DFT results

Formula	Symmetry	System	experimental value	Functional	Theoretical VBM–CBM gap [eV]
Al$_2$As$_2$InN	Immm	-	-	DFT-PBEsol	0.0
P$_2$SnZn	R3m	-	P2SnZn (chalcopyrite, I-42d): band gap = 1.66 eV (at Γ)	DFT-HSE06	0.5
CdCl$_3$FK$_2$	Immm	-	-	DFT (LDA)	3.3
O$_3$SnTi	P2$_1$/m	at the lattice parameters of PbTiO$_3$	unstrained O3SnTi (R-3): band gap = 1.82 eV (powder, diffuse reflectance)	LC-ωPBE	8.2